Calculated properties

When Ba2AuAs [R3m] is calculated with GW (G₀W₀@r²SCAN), the theoretical direct band gap is 1.217 eV. When ordered NaIn₀.₅Ga₀.₅H₂ [Amm2] is calculated with HSE, the atomic volume is 16.5 Å³/atom. We ran WC on Au₂SbTe [P6̄m2] (constrained to the Cu₂SbTe lattice) and found that its density of states within about 0.2 eV of the Fermi energy is 0.319 states/eV per atom. We ran PBEsol+SOC on Cr₂MnO₆Sn [R3] and found that its theoretical band-gap energy is 0.87 eV. We ran GGA-PBEsol on CuSn [P2₁/m] and found that its atomic volume is 17.8 Å³/atom. As measured, CuSn (P63/mmc) has a volume of 19.33 Å³/atom (diffraction). We ran B1WC on O₁₆Sc₇Sr₄Y [Pm] (at p = 4 GPa) and found that its theoretical band-gap energy is 4.95 eV. We ran HSE on AgRbS₄Y₂ [P6̄m2] and found that its theoretical density is 4.218 g/cm³, its ⟨dNN⟩ is 2.835 Å, its a-axis length is 4.005 Å, its lattice constant c is 14.15 Å and its mean bond length between the Ag site and its 6 nearest neighbours is 2.896 Å. We ran DFT-LDA on WTlOI2Br2 [C2/m] and found that its atomic volume is 26.1 Å³/atom. When ordered AgGa₀.₅Al₀.₅S₂ [I4̄] is calculated with GGA-PBEsol, the formation energy per atom is -0.65 eV per atom. We ran AM05 on AsBa₄BiSb₂Zn₂ [Pm] and found that its theoretical direct band gap is 0.301 eV. When STe₅Zn₆ [Cm] (under biaxial strain of +2% in the (001) plane) is calculated with rVV10, the atomic volume is 28.4 Å³/atom. We ran r²SCAN on ordered InP₀.₂Sb₀.₈ [I4̄] and found that its formation energy per atom is -0.26 eV per atom. When O₄PbSi [Cmmm] is calculated with WC (remark: doubtful: the gap is so narrow that the bands may be crossed or inverted), the theoretical direct band gap is 0.056 eV. When CuMoTi₂ [Fm3̄m] is calculated with r²SCAN, the theoretical density is 7.095 g/cm³, the ⟨dNN⟩ is 2.687 Å, the a-axis length is 6.205 Å and the mean bond length between the Cu site and its 8 nearest neighbours is 2.687 Å. When Se₃Sn₂ [C2/m] is calculated with r²SCAN+rVV10, the a-axis length is 6.921 Å, the cell parameter along the b axis is 3.994 Å, the lattice constant c is 9.687 Å, the theoretical density is 6.055 g/cm³, the ⟨dNN⟩ is 2.778 Å and the mean Se–neighbor distance (3 nearest neighbors) is 2.802 Å. We ran r²SCAN on 2H-BaNiO3 [P63/mmc] and found that its theoretical direct band gap is 1.728 eV.